Simulation summary

rev-vdW-DF2 predicts that Pt₃SSe₅ [P3m1] has a density of states N(E) averaged over approximately E_F ± 0.2 eV of 0.244 states/eV per atom.

WC gives LaCoAl₅ [P4/mmm] a density of states N(E) averaged over approximately E_F ± 0.2 eV of 0.281 states/eV per atom.

Experimentally, unstrained TaC (Fm-3m) has a plasma energy of 7.9 eV (fit to optical phase data). r2SCAN predicts that rock-salt TaC [Fm-3m] (+0.75% shear, axes [001] and [110]) has a density of states N(E) averaged over approximately E_F ± 0.2 eV of 0.301 states/eV per atom, a mean carrier speed at the Fermi energy of 9.909 10⁵ m/s, a direction-averaged Drude plasma frequency of 8.469 eV, a direction-averaged ρλ of 6.946 10⁻¹⁶ Ω m², a strain energy per atom of 0.384 meV atom⁻¹ and a σ_shear of 1.501 GPa.

r2SCAN gives ordered Ta₀.₅Nb₀.₅Co₃ [Fm-3m] a density of states N(E) averaged over approximately E_F ± 0.2 eV of 0.710 states/eV per atom.

LDA+SOC gives Mo₅Ru [P4/mmm] (lattice fixed to that of Ta₅Ru) a density of states N(E) averaged over approximately E_F ± 0.2 eV of 1.142 states/eV per atom.

PBEsol predicts that LaIr₃Zn₂ [P6/mmm] has a density of states N(E) averaged over approximately E_F ± 0.2 eV of 0.830 states/eV per atom, a Hill shear modulus of 76.23 GPa, an E_Hill of 200.9 GPa, a C11 of 282.0 GPa, a C12 of 148.0 GPa and a C13 of 117.6 GPa.

r2SCAN predicts that TiPdGe [P-62m] (+1% axial strain along [11-20] at fixed cross-section) has a density of states N(E) averaged over approximately E_F ± 0.2 eV of 0.468 states/eV per atom, a strain energy per atom of 1.112 meV atom⁻¹ and a σ (uniaxial, tension positive) of 2.384 GPa.

r2SCAN predicts that PdCo8 [I4/mmm] (+1% biaxial strain in the (001) plane) has a density of states N(E) averaged over approximately E_F ± 0.2 eV of 0.722 states/eV per atom, a spin polarization around the Fermi energy of -63.32 %, a maximum site-projected spin moment of 1.986 μ_B, a strain energy per atom of 1.389 meV atom⁻¹ and an average in-plane stress (tensile positive) of 1.870 GPa.

optB88-vdW predicts that In3Al2P2Bi3 [R3m] has a density of states N(E) averaged over approximately E_F ± 0.2 eV of 0.154 states/eV per atom.

optB88-vdW gives Sn4CdS3Se2 [I4mm] (on the lattice of Pb4CdS3Se2) a density of states N(E) averaged over approximately E_F ± 0.2 eV of 0.028 states/eV per atom.

SG4 predicts that MgRuGa [Pmmm] (+2.4% equibiaxial strain in (100)) has a density of states N(E) averaged over approximately E_F ± 0.2 eV of 0.698 states/eV per atom, a mean carrier speed at the Fermi energy of 4.094 10⁵ m/s, a strain energy per atom of 8.180 meV atom⁻¹ and an average in-plane stress (tensile positive) of 2.911 GPa.

r2SCAN gives Pd3Ag [Pm-3m] (-0.75% biaxial strain in the (001) plane) a density of states N(E) averaged over approximately E_F ± 0.2 eV of 0.988 states/eV per atom, a strain energy per atom of 0.822 meV atom⁻¹ and an average in-plane stress (tensile positive) of -1.146 GPa.

r2SCAN predicts that YScAu₂Ge₂ [P3m1] (remark: doubtful: the average over energy may be far from the value at the Fermi level itself, and can even change the other way) has a density of states N(E) averaged over approximately E_F ± 0.2 eV of 0.333 states/eV per atom.

PBEsol gives TaNi [P4/mmm] a density of states N(E) averaged over approximately E_F ± 0.2 eV of 0.930 states/eV per atom, a mean carrier speed at the Fermi energy of 4.694 10⁵ m/s, a Hill shear modulus of 59.91 GPa, an E_Hill of 165.1 GPa, a C11 of 325.1 GPa and a C12 of 161.4 GPa.

PBEsol gives RhCu₅ [Cmmm] (+5.4% shear, axes [100] and [001]) a density of states N(E) averaged over approximately E_F ± 0.2 eV of 0.480 states/eV per atom, a strain energy per atom of 9.929 meV atom⁻¹ and a σ_shear of 4.877 GPa.

r2SCAN+SOC gives MnIr₃ [Pm-3m] a density of states N(E) averaged over approximately E_F ± 0.2 eV of 1.080 states/eV per atom, a maximum site-projected spin moment of 3.301 μ_B and a maximum magnitude of the site-projected orbital moment of 0.135 μ_B.

HISS predicts that Sc₂Zn₃Al [Cm] has a density of states N(E) averaged over approximately E_F ± 0.2 eV of 0.420 states/eV per atom.

WC predicts that Mn₂Co₃Al [Cmmm] (+2.25% equibiaxial strain in (100)) has a density of states N(E) averaged over approximately E_F ± 0.2 eV of 0.488 states/eV per atom, a spin polarization around the Fermi energy of 79.40 % and a maximum site-projected spin moment of 2.701 μ_B.

revTPSS predicts that BaSb₂O₆ [P4/mmm] (+2% biaxial strain parallel to (001), zero out-of-plane strain) has a density of states N(E) averaged over approximately E_F ± 0.2 eV of 0.256 states/eV per atom.

MS-PBEl gives Ru2CoAl3 [P4/mmm] a density of states N(E) averaged over approximately E_F ± 0.2 eV of 0.608 states/eV per atom.

SG4 gives TiSn [I4/mmm] a density of states N(E) averaged over approximately E_F ± 0.2 eV of 0.949 states/eV per atom and a mean carrier speed at the Fermi energy of 3.178 10⁵ m/s.

HSE06 predicts that Co₃Si [Pm-3m] (+1.5% equibiaxial strain in (111)) has a density of states N(E) averaged over approximately E_F ± 0.2 eV of 0.273 states/eV per atom, a spin polarization around the Fermi energy of -3.93 %, a maximum site-projected spin moment of 1.772 μ_B, a strain energy per atom of 6.033 meV atom⁻¹ and an average in-plane stress (tensile positive) of 5.343 GPa.

MS2 gives Ta₂CN [Cmc2₁] a density of states N(E) averaged over approximately E_F ± 0.2 eV of 0.504 states/eV per atom.

LDA predicts that LiHg₂TlSe₂O₂ [C2] has a density of states N(E) averaged over approximately E_F ± 0.2 eV of 0.086 states/eV per atom.

HSEsol gives AlHfPd₂ [P4/mmm] (lattice fixed to that of MgHfPd₂) a density of states N(E) averaged over approximately E_F ± 0.2 eV of 0.517 states/eV per atom and a mean carrier speed at the Fermi energy of 6.229 10⁵ m/s.

SOGGA11 gives MgCuZn₂ [I-4m2] a density of states N(E) averaged over approximately E_F ± 0.2 eV of 0.268 states/eV per atom and a mean carrier speed at the Fermi energy of 10.55 10⁵ m/s.

optB86b-vdW predicts that BSi2Bi [I-42d] has a density of states N(E) averaged over approximately E_F ± 0.2 eV of 0.145 states/eV per atom.

PBEsol gives TiAgAl₆ [P4/mmm] a density of states N(E) averaged over approximately E_F ± 0.2 eV of 0.598 states/eV per atom.

WC+SOC gives NiAg3 [P4/mmm] a density of states N(E) averaged over approximately E_F ± 0.2 eV of 0.623 states/eV per atom and a mean carrier speed at the Fermi energy of 4.501 10⁵ m/s.

PBEsol+U predicts that CaLaLuZn [I4/mmm] has a density of states N(E) averaged over approximately E_F ± 0.2 eV of 1.132 states/eV per atom.

r2SCAN predicts that Rh₃Cu [P4/mmm] (lattice fixed to that of Ag₃Cu) has a density of states N(E) averaged over approximately E_F ± 0.2 eV of 1.244 states/eV per atom.

HSE06 gives Ti₂Si₃ [Fdd2] a density of states N(E) averaged over approximately E_F ± 0.2 eV of 0.445 states/eV per atom.